Simulation summary

## L12 Ir3Ta, under 4 GPa pressure
r²SCAN results
volume: 15 Å³ per atom
expt.: Ir3Ta (Pm-3m) at ambient pressure: volume 14.70 Å³/atom (diffraction)

## LiCa4B3N6 (Im-3m)
SOGGA11-X results
volume: 13 Å³ per atom
expt.: volume 12.86 Å³/atom (diffraction)

## HgIn2SeTe3 (#8)
RPA@r2SCAN results
energy of mixing from HgIn2Se4 and HgIn2Te4 in the P-42m structure: 6.921 meV/atom

## AgBa2 (#164)
HSE results
elastic Debye temperature: 93.42 K

## 1T-hafnium diselenide (#164), -1.6% [1-100] uniaxial strain
DD-PBE0 results
calculated band gap: 0.8 eV
expt.: unstrained HfSe2 (P-3m1): band gap 1.0 eV (295 K, scanning tunnelling spectroscopy)

## Cr2Ir5Au (I4/mmm)
PBEsol+DMFT results
largest lasting moment of a d shell in the paramagnet: 1.938 μB
largest instantaneous moment of a d shell: 2.725 μB
mass enhancement of the quasiparticles: 2.562

## In3Zn2 (#164)
N12 results
formation energy: 0.1 eV per atom

## Bi2O2Se (I4/mmm)
HISS results
calculated band gap: 1.5 eV

## Bi2GeTe4 (#166)
LDA results
formation energy: -0.2 eV per atom
expt.: formation enthalpy -149.8 kJ/mol (powder, 298 K, EMF of concentration cells)

## AlRhRu2 (#10)
LDA results
formation energy: -0.2 eV per atom

## AgInLa6Zn4 (#139), +2.4% [001] uniaxial strain
r²SCAN results
remark: without LO-TO splitting
highest zone-center phonon frequency: 129 cm⁻¹

## SrCoAl6 (P4/mmm)
HSE results
volume: 19 Å³ per atom